DFT results

crystal	space group	system	method	remark	result	experiment
ordered Ta1.5Nb0.5O5	Pm	P = 15 GPa	DFT (PBE)	-	electron band mass 0.52 m_0	-
marcasite iron disulfide	-	ε_biax = -2% in the (001) plane	PET-OMAD-S (machine-learned potential)	without LO-TO splitting	highest Γ-point phonon frequency 483 cm⁻¹	unstrained FeS2 (Pnnm): highest zone-centre phonon = 455 cm⁻¹ (Raman scattering)
1T-TaS2	P-3m1	+0.5% uniaxial strain along [1-100]	PBE+D3(BJ)	-	strain averaged over the two transverse directions -0.080 %	-
MgGeSb2	R3m	-	r2SCAN meta-GGA	-	density of states N(E) averaged over approximately E_F ± 0.2 eV 0.301 states/eV per atom; average Fermi velocity 3.564 10⁵ m/s	-
monoclinic sodium nickel oxide	-	-	DFT (PBE)	not the ground state	atomic volume 10 Å3/atom	volume = 9.98 Å³/atom (diffraction)
YTaO4	Cmc21	at 10 GPa	revTPSS	-	calculated minimum direct energy gap 3.776 eV	YTaO4 (C2/c) at ambient pressure: optical gap = 5.0 eV (single crystal, absorption edge from Tauc plots of polarized transmittance)
TaWMo	Fmm2	+1.5% uniaxial strain along [100]	DFT (PBE)	-	unit cell dimension a 3.259 Å; unit-cell edge length b 4.568 Å; lattice parameter c 13.50 Å; crystal density 15.23 g/cm³; mean nearest-neighbor separation 2.749 Å; shortest Mo–neighbor distance in the first coordination shell 2.724 Å	-
WMoS4	R3m	+3% uniaxial strain along [11-20]	SevenNet-l3i5+D3(BJ) (machine-learned potential)	-	strain energy per atom 7.144 meV atom⁻¹; σ (uniaxial, tension positive) 4.383 GPa	-
chalcopyrite BeGeP2	-	-	PET-OMat-S (machine-learned potential)	-	lowest optical phonon frequency at Γ (imaginary shown as negative) 135.9 cm⁻¹	-
Mg2PCl	P3m1	-	SCAN	doubtful	hole eff. mass (directional harmonic avg.) 0.441 m_0	-
ZnSrOTe	Cmcm	-	DFT (PBE)	doubtful: it includes the strain energy of another functional's geometry	heat of formation -1.4 eV per atom	-
FeRu2Si	Fm-3m	-	DFT (PBE)	-	lowest optical phonon frequency at Γ (imaginary shown as negative) 217.0 cm⁻¹	-
InGaAl2P4	R3m	-	r²SCAN+D4	-	calculated minimum direct energy gap 1.743 eV	-
TaBiSr2O6	Amm2	-	WC	-	atomic volume 17 Å3/atom	-
In4As3N	P-43m	-	DFT (PBE)	-	atomic volume 26 Å3/atom	-
SiPdGe	P4/nmm	-	MACE-MPA-0 (machine-learned potential)	-	atomic volume 17 Å3/atom	-
SrPbAsBr	Pmm2	-	PBE+D3	doubtful: the gap is so narrow that the bands may be inverted	hole eff. mass (directional harmonic avg.) 0.893 m_0	-
MoHfCN	P3m1	ε_biax = -2.4% in the (0001) plane	r2SCAN meta-GGA	-	out-of-plane strain ε_⊥ for the (0001) orientation 2.174 %	-
Sn3ZrSe8	R-3m	-	DFT (PBEsol)	doubtful	density of states N(E) averaged over approximately E_F ± 0.4 eV 0.264 states/eV per atom	-
GeSi2	C2/m	under uniaxial strain of +2.4% in the [100] direction	MACE-MPA-0 (machine-learned potential)	without LO-TO splitting	highest Γ-point phonon frequency 402 cm⁻¹	-
Li5In3O4	C2/m	-	DFT (PBE)	-	atomic volume 14 Å3/atom	-
VFeNa2F7	Ima2	-	PBE+U	-	calculated lowest unoccupied minus highest occupied band energy on the Brillouin-zone sampling grid (can exceed the band gap, 0 if smaller than 0.1 eV) 1.94 eV	-
niobium ditelluride (NbTe2)	R3m	-	rVV10	-	lowest optical phonon frequency at Γ (imaginary shown as negative) 91.68 cm⁻¹	-
ordered Ta0.5Nb0.5N	Imm2	-	PET-OMat-S (machine-learned potential)	-	heat of formation -1.1 eV per atom	-
RuVSi	P-62m	-	r²SCAN+rVV10	-	net magnetic moment μ 0.4 Bohr magnetons per atom	-
yttrium orthoaluminate (YAlO3)	I4/mcm	-	DFT (PBE)	-	unit cell dimension a 5.242 Å; lattice parameter c 7.466 Å; crystal density 5.305 g/cm³; mean nearest-neighbor separation 1.977 Å	YAlO3 (perovskite, Pnma): density = 5.35 g/cm³ (from unit-cell volume)
LaYO3	P-3m1	+1.6% biaxial strain in the (0001) plane	DFT-LDA	-	electron band mass 1.04 m_0	-
Sn2NiCu3Ag2	R3m	-	AM05	doubtful: it includes the strain energy of another functional's geometry	heat of formation 0.1 eV per atom	-
VPBr	-	two-dimensional crystal	DFT (PBE)	-	net magnetic moment μ 0.1 Bohr magnetons per atom	-
In4C2Sn	R3m	ε_biax = +3% in the (0001) plane	rev-vdW-DF2	-	atomic volume 23 Å3/atom	-
ordered Mg0.5Hg0.5Se0.25Te0.75	Fmm2	-	DFT (PBEsol)	-	atomic volume 32 Å3/atom	-
CuInBr3	P21/c	-	PET-OMat-S (machine-learned potential)	-	atomic volume 30 Å3/atom	-